compound	space group	system	experiment	functional	remark	result
TaNiH	Amm2	-	-	PBE	-	electronic density of states near the Fermi level (within about 0.2 eV) 0.740 states/eV per atom; average Fermi velocity 4.004 10⁵ m/s
CuGaC	F-43m	-	-	PBEsol	doubtful; without LO-TO splitting	top zone-centre optical mode 295 cm-1
InS	P63/mmc	-	InS (Pnnm): formation enthalpy -133.9 kJ/mol, or -0.6939 eV/atom (298 K)	rev-vdW-DF2	-	formation enthalpy -0.62 eV per atom
TaFe2	P63/mmc	-	a = 4.833, c = 7.868 Å	PBE	-	crystal density 12.40 g/cm³; avg. NN distance rNN 2.526 angstrom; lattice parameter a 4.799 angstrom; lattice parameter c 7.856 angstrom; average distance from the Ta site to its 16 nearest neighbors 2.846 angstrom
CoTe	-	freestanding sheet	-	HSE06	doubtful: this k-mesh is coarse for a metal	E_vac − EF 4.33 eV
HfSiO4	I41md	at 20 GPa	HfSiO4 (I41/amd) at ambient pressure: volume 10.73 Å³/atom (diffraction)	r2SCAN	-	atomic volume 9.4 Å^3/atom
rock-salt CaSe	Fm-3m	-0.75% uniaxial strain along [110]	-	SCAN	-	atomic volume 25.9 Å^3/atom
ZnSiCS	P3m1	-	-	PBEsol	-	theoretical E_gap 1.28 eV
SrYPt4C4	F222	-	-	revPBE	-	formation enthalpy 0.22 eV per atom
WMoSe2Te2	P3m1	-	-	HSE06	-	theoretical lowest direct band-gap energy E_dir 1.684 eV
orthorhombic CsPbBr3	-	+2% uniaxial strain along [100]	-	PBE	doubtful: the result may have an error that comes from the set-up or the analysis	electron effective mass 0.68 m0
Ca2TiMnO6	P4/mmm	at 12 GPa	-	revPBE	not the ground state	largest local spin magnetic moment μ_spin 2.216 μB
Mn3AuZn2	Cmmm	-1.6% uniaxial strain along [001]	-	PBEsol	-	longest Au–X distance (X = first-shell neighbor) 2.754 angstrom; average lateral strain 0.816 %
VSiC2	P3m1	-1.6% biaxial strain in the (0001) plane	-	PET-OMAD-S (machine-learned potential)	-	atomic volume 10.6 Å^3/atom
LaYAl2O6	R32	-	-	PBEsol	doubtful	directionally averaged hole effective mass (harmonic mean) 1.007 m0
fcc Cd	-	-	Cd (P63/mmc): volume 21.59 Å³/atom (diffraction)	r2SCAN	-	atomic volume 21.7 Å^3/atom
Lu3Cr2Ge3	Cmcm	-	-	PBE	-	formation enthalpy -0.51 eV per atom
MoCrO6	Pm	-	-	PBE	doubtful: it includes the strain energy of another functional's geometry	formation enthalpy -1.69 eV per atom
InGaAl5As7	Cm	+1% uniaxial strain along [010]	-	PBE	-	directionally averaged hole effective mass (harmonic mean) 0.174 m0; energy relative to the unstrained structure 0.713 meV atom⁻¹; σ (uniaxial, tension positive) 0.956 GPa
YTaO4	P21	+2% biaxial strain in the (001) plane, other dimensions held	unstrained YTaO4 (phase not stated): optical gap 5.0 eV (luminescence excitation spectrum)	r2SCAN	-	theoretical E_gap 3.54 eV
Ga2CO	P-6m2	-	-	PBE	-	electronic density of states near the Fermi level (within about 0.2 eV) 0.083 states/eV per atom
ZrW3Si4	Pmm2	-	-	PBEsol	-	formation enthalpy -0.19 eV per atom
FePd3B2	Fmm2	on the lattice of FeNi3B2	-	PBE	-	electronic density of states near the Fermi level (within about 0.2 eV) 0.571 states/eV per atom; spin polarization near the Fermi level -24.85 %; largest local spin magnetic moment μ_spin 1.399 μB
tetragonal TaRu	-	started as Cmmm	-	PET-OMAD-S (machine-learned potential)	-	structural energy difference relative to the P4/mmm form -1.26 meV atom⁻¹
MoSe2	P21/m	-	-	rev-vdW-DF2	-	atomic volume 21.0 Å^3/atom
wurtzite ZnTe	P63mc	-	-	MACE-MPA-0+D3(BJ) (machine-learned potential)	-	lowest ω_opt(Γ) (< 0 if imaginary) 36.69 cm-1
Hf2ZrO6	P-3m1	-	-	HSE06@PBE	-	theoretical E_gap 5.57 eV
IrNi3Si4	Pm	-	-	WC	-	electronic density of states near the Fermi level (within about 0.2 eV) 0.269 states/eV per atom
LiGaS2	Pca21	-	-	PET-OMAD-S+D3(BJ) (machine-learned potential)	-	formation enthalpy -1.05 eV per atom
In5AlAs6	P3m1	-	-	B3LYP	-	theoretical lowest direct band-gap energy E_dir 0.704 eV
wurtzite ZnO	P63mc	-	electron mass 0.24 mₑ	TPSS	-	electron effective mass 0.13 m0
BiSbO4	P21/c	-4.5% biaxial strain in the (001) plane	-	PBEsol	doubtful	directionally averaged hole effective mass (harmonic mean) 1.131 m0; energy relative to the unstrained structure 15.59 meV atom⁻¹